DFT results

With PBEsol, we obtain for TiIn3O6 [No. 146] a calculated density of 6.605 g/cc, an average distance from each atom to its closest neighbor of 2.051 Å, a cell length a of 5.459 Å, a lattice parameter c of 14.27 Å, an In–neighbour distance averaged over the 6 closest atoms of 2.229 Å and a Ti–neighbour distance averaged over the 6 closest atoms of 2.020 Å.
Calculations on AuIn2 [No. 225] with LDA (VWN) yield a density of electronic states g(E) within roughly 0.2 eV on either side of the Fermi level of 0.344 states/eV per atom and a Fermi-surface average of vF of 11.49 10⁵ m/s.
Calculations on Ba2ZrTiO6 [No. 99] with HSE06 yield a calculated largest spacing between adjacent energy levels near the Fermi level of 4.047 eV and a calculated energy gap between occupied and unoccupied states of 4.047 eV. When Ba2ZrTiO6 (alloy, Pm-3m) is measured, the band gap is 3.3 eV (diffuse reflectance).
With r2SCAN+D3(BJ), we obtain for Ti2Sn3Se10 [No. 12] an enthalpy of formation of -0.73 eV/atom.
Calculations on a TiGeSi(0 0 1) slab [No. 15] (8.7 Å slab) with PBE yield an average distance from each atom to its closest neighbor of 2.533 Å, a distance between the top and bottom atomic planes of the slab of 6.961 Å and a minimum nearest-neighbour distance of 2.441 Å.
With r2SCAN, we obtain for HfTaSi2 [No. 123] a density of electronic states g(E) within roughly 0.4 eV on either side of the Fermi level of 0.466 states/eV per atom.
Calculations on VTiO4 [No. 65] with LDA (remark: doubtful: it includes the strain energy of another functional's geometry) yield an enthalpy of formation of -2.99 eV/atom.
With PBEsol, we obtain for the (001) surface of PbBi [Fm-3m] (9.6 Å film) (remark: doubtful) a density of electronic states g(E) within roughly 0.2 eV on either side of the Fermi level of 0.742 states/eV per atom.